| formula | space group | case | theory | result | measured |
|---|---|---|---|---|---|
| LuCuO2 | R-3m | temperature: 300 | Boltzmann equation in the hybrid HSE06 | mean lattice thermal conductivity at 300 K by the Boltzmann equation in HSE06 27.08 W/(m K); lattice thermal conductivity in HSE06 at 300 K in the worst direction 23.4 W/(m K); ratio of the best direction's lattice thermal conductivity to the worst's at 300 K by the Boltzmann equation in HSE06 1.47; mean width of the phonons, as a share of their frequency, at 300 K by the Boltzmann equation in HSE06 1.34 %; share of the lattice thermal conductivity that is tunnelling between modes at 300 K by the Boltzmann equation in HSE06 0.34 % | - |
| NiAu2GeO4 | P2/m | - | r2SCAN+U | shear modulus 60 GPa; Young's modulus 162 GPa | - |
| CaLa2Ga4As4O2 | P-3m1 | temperature: 300 | DFT-r2SCAN | lattice thermal conductivity in its best direction at 300 K by the Boltzmann equation in r2SCAN 8.51 W/(m K); mean lattice thermal conductivity with one isotope of each element at 300 K by the Boltzmann equation in r2SCAN 7.26 W/(m K); share of the heat-carrying phonons' scattering that is by four-phonon collisions at 300 K by the Boltzmann equation in r2SCAN 4.8 %; free path beyond which half of the heat is carried at 300 K by the Boltzmann equation in r2SCAN 38.0 nm; lattice thermal conductivity along a at 300 K by the Boltzmann equation in r2SCAN 8.51 W/(m K); lattice thermal conductivity along b at 300 K by the Boltzmann equation in r2SCAN 8.51 W/(m K) | - |
| La3O3(BO3) | P-3 | - | DFT-r2SCAN | formation energy -3.32 eV/atom | - |
| ScGaAl2 | P4/mmm | (001) surface | DFT-r2SCAN | surface energy 1.18 J/m2 | - |
| Cs3KPdPtC4 | Cm | - | DFT-r2SCAN | density 4.66 g/cm³; energy above competing phases 14 meV/atom; cohesive energy 4.42 eV/atom | - |
| Gd2S3-type yttrium sesquioxide | - | - | DFT-HSE06 | lattice thermal conductivity along a at 300 K by the Boltzmann equation in HSE06 2.84 W/(m K); lattice thermal conductivity along b at 300 K by the Boltzmann equation in HSE06 4.28 W/(m K); lattice thermal conductivity along c at 300 K by the Boltzmann equation in HSE06 1.62 W/(m K); free path beyond which half of the heat is carried at 300 K by the Boltzmann equation in HSE06 4.0 nm; mean lattice thermal conductivity with one isotope of each element at 300 K by the Boltzmann equation in HSE06 2.92 W/(m K); share of the heat-carrying phonons' scattering that is by four-phonon collisions at 300 K by the Boltzmann equation in HSE06 23.6 % | Y2O3 (Ia-3): thermal conductivity = 12.8 W/(m K) (295 K), thermal conductivity = 13.5 W/(m K) (approximate value) |
| GeNbCl5F3 | P-1 | - | r2SCAN+rVV10 | formation energy -1.94 eV/atom | - |